First-principles data

| Formula | Space group | System | experimental value | Functional | Remark | Ionization potential [eV] |
|---|---|---|---|---|---|---|
| Sc2O3 | C2/m | (100) surface, 16.9 Å film | - | PBEsol | - | 6.56 |
| CdCl2 | R-3m | sheet, 2 layers | - | HSE06@PBE | - | 8.92 |
| half-Heusler lithium zinc nitride | - | (1 1 0) face, 8.6 Å film | - | PBEsol | - | 3.86 |
| Al5GaAs6 | P31m | (10-10) surface, 6.1 Å film | - | PBE | - | 5.42 |
| lithium gallium telluride (LiGaTe₂) | R3m, #160 | (112̄0) face, 4.3 Å film | - | RPBE | - | 5.67 |
| Ga2SeS | Cm | sheet, 1 layer | - | PBE+D3 | - | 6.02 |
| W₂S₃Te | Pmn2₁, #31 | atomically thin sheet, 1 layer | - | LDA | doubtful | 6.06 |
| GaIn₂As₂Sb | P3m1, #156 | (112̄0) face, 6.5 Å film | - | PBEsol | - | 4.89 |
| Mg₃ICl₅ | P31m, #157 | atomically thin sheet, 2 layers | - | optB88-vdW | doubtful | 7.58 |
| α-V2O5 | Pmmn | (010) surface, 5.8 Å film | - | PBEsol | - | 6.67 |
| BiNaSSe | R3m, #160 | (112̄0) face, 4.1 Å film | - | HSE06@PBE | - | 5.48 |
| tin monoselenide (SnSe) | - | atomically thin sheet | - | revTPSS | - | 4.18 |
| rhombohedral tungsten disulphide | - | atomically thin sheet, 4 layers | WS2 (R3m): ionisation energy 5.74 eV (film, 1 layer) | optB88-vdW | doubtful | 5.15 |
| SnSiGe₂ | Pmn2₁, #31 | (1 0 0) face, 8.2 Å film, hydrogen-capped | - | PBE | - | 4.56 |
| ZrCaNP | R3m, #160 | (112̄0) face, 3.5 Å film | - | PBE | - | 4.43 |
| Sb2Te3 | R-3m | sheet, 3 layers | - | HSE06+D3(BJ) | - | 4.76 |
| Ge₂SiN₄ | P2₁/m, #11 | (0 1 0) face, 7.6 Å film | - | PBE | - | 5.86 |
| BaNCSCl | P21/m | (010) surface, 4.6 Å film | - | PBE | - | 6.46 |
| zinc-blende aluminum arsenide | - | (1 1 0) face, 12.2 Å film | AlAs (F-43m): ionisation energy 6 eV | PBE | - | 5.32 |
| HgPbSe₂ | R3m, #160 | atomically thin sheet, 1 layer | - | r2SCAN+D3(BJ) | doubtful | 6.00 |
| quartz-type germania | - | (0001) face, 7.6 Å film | - | TPSS | - | 8.24 |
| aluminium niobate (AlNbO₄) | Pbcn, #60 | (0 1 0) face, 16.9 Å film | - | r²SCAN | - | 7.08 |
| CuPt-ordered Ga₂AsSb | - | (112̄0) face, 6.3 Å film | - | PBEsol | - | 4.72 |
| rock-salt scandium mononitride | Fm3̄m, #225 | (0 0 1) face, 6.8 Å film | - | PBEsol | - | 3.59 |
| SnHfO₄ | P2₁/m, #11 | (0 1 0) face, 3.5 Å film | - | PBEsol | - | 7.78 |
| molybdenum disulphide (MoS₂) | - | neutral V_S in a sheet, under -2.4% of biaxial strain in its plane, 36-atom cell | - | PBE | - | 5.87 |
| CaCdBr4 | - | sheet | - | r2SCAN+D4 | - | 7.82 |
| NiPtK₄ | R3̄m, #166 | (112̄0) face, 5.3 Å film | - | PBEsol | - | 1.98 |
| wurtzite indium(III) antimonide | P6₃mc, #186 | (112̄0) face, 4.7 Å film | InSb (F-43m): ionisation energy 4.77 eV | PBEsol | - | 5.05 |
| Bi₂Te₂Se | R3̄m, #166 | atomically thin sheet, 1 layer | - | LDA | - | 5.42 |
| Si₃C₂Ge | C222₁, #20 | (1 1 0) face, 4.5 Å film | - | PBE | - | 4.05 |
| gamma-GaSe | R3m | sheet, 4 layers | GaSe (phase not stated): ionisation energy 5.4 eV | WC | doubtful | 5.12 |